{"formula": "AgGaSeTe", "sg": "I212121", "xc": "HSE06", "atomic volume [Å3/atom]": 28.0}
{"formula": "RuTi2Si2", "sg": "No. 12", "xc": "vdW-DF2", "atomic volume [Å3/atom]": 15.6}
{"formula": "AlAu2", "sg": "No. 140", "xc": "SevenNet-0 (machine-learned potential)", "atomic volume [Å3/atom]": 18.6}
{"formula": "beta-LiAl", "sg": "Fd-3m", "xc": "BLYP", "atomic volume [Å3/atom]": 16.6}
{"formula": "Rh2TaB4", "sg": "No. 71", "xc": "SOGGA11", "atomic volume [Å3/atom]": 9.7}
{"formula": "rutile SnO2", "sg": "P42/mnm", "xc": "MS2", "atomic volume [Å3/atom]": 12.1, "lab value": "volume = 11.97 Å³/atom (diffraction)"}
{"formula": "K4HClBr2", "sg": "P2/m", "case": "+2.25% biaxial strain in the (001) plane", "xc": "PBEsol", "atomic volume [Å3/atom]": 31.8}
{"formula": "Sn4S3Te", "sg": "C2/m", "xc": "r2SCAN", "atomic volume [Å3/atom]": 26.4}
{"formula": "AuCuV6", "sg": "No. 200", "xc": "PBEsol", "atomic volume [Å3/atom]": 13.3}
{"formula": "PtRh", "sg": "No. 166", "xc": "r2SCAN", "atomic volume [Å3/atom]": 14.5}
{"formula": "YEu4Ba", "sg": "No. 123", "xc": "PET-OMat-S (machine-learned potential)", "atomic volume [Å3/atom]": 43.6}
{"formula": "AlGa2P2As", "sg": "No. 119", "xc": "PET-OMat-S (machine-learned potential)", "atomic volume [Å3/atom]": 21.8}
{"formula": "PbScAgO4", "sg": "No. 82", "xc": "MS1", "atomic volume [Å3/atom]": 19.2}
{"formula": "cubic zinc peroxide", "case": "-3% biaxial strain parallel to (001)", "xc": "AM05", "atomic volume [Å3/atom]": 9.4}
{"formula": "SnSr2S4", "sg": "No. 40", "xc": "HSE06", "atomic volume [Å3/atom]": 27.4, "lab value": "volume = 26.61 Å³/atom (diffraction)"}
{"formula": "PtNiO4", "sg": "C2/m", "xc": "r²SCAN+D3(BJ)", "atomic volume [Å3/atom]": 10.7}
{"formula": "Cr2Ti", "sg": "No. 227", "case": "ε_[111] = +0.5%, uniaxial", "xc": "PET-OMat-S (machine-learned potential)", "atomic volume [Å3/atom]": 13.4, "lab value": "unstrained Cr2Ti (P63/mmc): volume = 14.05 Å³/atom (diffraction)"}
{"formula": "KTaO3", "sg": "Cmmm", "xc": "PET-OMAD-S (machine-learned potential)", "atomic volume [Å3/atom]": 13.3, "lab value": "KTaO3 (Pm-3m): volume = 12.69 Å³/atom (298 K, diffraction)"}
{"formula": "AlZnCu4", "sg": "No. 12", "case": "-1.5% biaxial strain parallel to (100)", "xc": "PBEsol", "atomic volume [Å3/atom]": 11.9}
{"formula": "HfZrSnSe6", "sg": "R3", "xc": "r²SCAN+D3(BJ)", "atomic volume [Å3/atom]": 26.0}
{"formula": "titanium dioxide (TiO2)", "sg": "No. 33", "case": "ε_[010] = -1%, uniaxial", "xc": "PBEsol", "atomic volume [Å3/atom]": 24.1, "lab value": "unstrained TiO2 (P42/mnm): volume = 10.39 Å³/atom (300 K, diffraction)"}
{"formula": "Cs3La3S3Te2Se", "sg": "Cm", "xc": "PBEsol+D3(BJ)", "atomic volume [Å3/atom]": 33.7}
{"formula": "In2Ag2TeSe3", "sg": "No. 5", "xc": "OFR2", "atomic volume [Å3/atom]": 28.7}
{"formula": "BiMgCaH", "sg": "No. 129", "xc": "vdW-DF3-opt1", "atomic volume [Å3/atom]": 21.3}
{"formula": "In2S2Se", "sg": "No. 109", "xc": "r2SCAN", "atomic volume [Å3/atom]": 31.2}
{"formula": "AlTa4Ge", "sg": "No. 97", "xc": "vdW-DF2", "atomic volume [Å3/atom]": 17.9}
{"formula": "VNbHfN3", "sg": "No. 8", "xc": "PET-OMAD-S (machine-learned potential)", "atomic volume [Å3/atom]": 10.3}
{"formula": "SrMgZnN2", "sg": "I4mm", "xc": "SCAN+rVV10", "atomic volume [Å3/atom]": 16.0}
{"formula": "Sn2GeSi", "sg": "No. 160", "xc": "PET-OMAD-S (machine-learned potential)", "atomic volume [Å3/atom]": 27.7}
{"formula": "3C-silicon carbide", "xc": "HSE06", "atomic volume [Å3/atom]": 10.3, "lab value": "volume = 10.35 Å³/atom (diffraction)"}
{"formula": "Sn2La", "sg": "No. 227", "xc": "AM05", "atomic volume [Å3/atom]": 27.6}
{"formula": "GaCsSe2", "sg": "No. 5", "xc": "PBEsol", "atomic volume [Å3/atom]": 37.8}